kagome FeSn (space group P6/mmm) | r²SCAN | volume 18.4 Å3/atom [measured: volume 18.15 Å³/atom (diffraction)]
Ba2CuMn2F14 (space group C2/c) | r2SCAN+U | saturation magnetic polarisation Js 0.21 T
BaPtSn4 (space group Cmcm) | r²SCAN | theoretical energy band gap 0.00 eV
Ca3Pd6Ga2 (space group Im-3m) | r²SCAN | Re εr at 633 nm wavelength -4.7 | imaginary part of the dielectric function at 633 nm 16
NaV(SO4)2 (space group C2/m) | r2SCAN+U shifted to the HSE06 gap | n(589 nm) at 13° from the a axis 1.65 | index of refraction at 589 nm for light polarized 13° from the c-axis 1.70 | index of refraction for b-polarized light (589 nm) 1.71
GeV4Te4S4 (space group F-43m) | r²SCAN | pressure coefficient of the band gap dE_g/dP -9.6 meV/GPa | theoretical bandgap volume deformation potential αV 0.39 eV | theoretical logarithmic volume derivative of the minimum direct bandgap -0.63 eV | fractional change in magnetic moment per fractional change in volume 1.24 | bulk modulus (K) 40.2 GPa
Ba4MgRe2O12 (space group R3m) | r²SCAN | ΔHf -2.64 eV per atom
C13H9N5O5Zn (space group C2/c) | r2SCAN+rVV10 | 3d orbital population per Zn atom (occupied states) 10 | VBM-referenced center of mass of the occupied Zn 3d partial DOS -4.30 eV | 2p orbital population per C atom (occupied states) 2.7 | VBM-referenced center of mass of the occupied C 2p partial DOS -5.08 eV | 2p orbital population per O atom (occupied states) 4.6 | VBM-referenced center of mass of the occupied O 2p partial DOS -3.26 eV
BaZrWN4 (space group P21/m) | r²SCAN | elastic stiffness constant C44 10.1 GPa | elastic stiffness constant C55 26.8 GPa | elastic stiffness constant C66 13.5 GPa | elastic stiffness constant C15 -21.1 GPa | elastic stiffness constant C25 -5.1 GPa | elastic stiffness constant C35 -13.4 GPa
Y6Zn5Ge (space group Cmmm) | r²SCAN | 4d orbital population per Y atom (occupied states) 2.4 | occupied Y 4d band center relative to the Fermi level -1.83 eV | 3d orbital population per Zn atom (occupied states) 9.9 | occupied Zn 3d band center relative to the Fermi level -7.23 eV | 4s orbital population per Ge atom (occupied states) 1.4 | occupied Ge 4s band center relative to the Fermi level -8.63 eV
SrHfRh2 (space group P4/mmm) | r²SCAN | volume 19.9 Å3/atom
CuSc2(P2O7)2 (space group P21/c) | r2SCAN+U | avg. Bader vol. (Cu) 13.3 Å³ | avg. Bader vol. (Sc) 8.4 Å³ | avg. Bader vol. (P) 2.8 Å³ | avg. Bader vol. (O) 16.7 Å³
Sr3Ni (space group Cmcm) | r2SCAN+rVV10 | width of the hyperbolic region 0.00 eV | mean imaginary part of the interband dielectric function from 800 to 2500 nm 32
AgTiO3 (space group P-1) | r²SCAN | elastic stiffness constant C45 3.2 GPa | elastic stiffness constant C46 -0.9 GPa | elastic stiffness constant C56 7.1 GPa
Na3Mn4F12 (space group Im-3) | r2SCAN+U | reflectivity (450 nm) 2 % | reflectivity (550 nm) 1 % | reflectivity (633 nm) 0.0 % | reflectivity (650 nm) 0.0 %
BaAsSe2F (space group P-1) | r2SCAN+rVV10 | 4p orbital population per Se atom (occupied states) 4.6 | VBM-referenced center of mass of the occupied Se 4p partial DOS -1.74 eV | 2p orbital population per F atom (occupied states) 5.8 | VBM-referenced center of mass of the occupied F 2p partial DOS -4.11 eV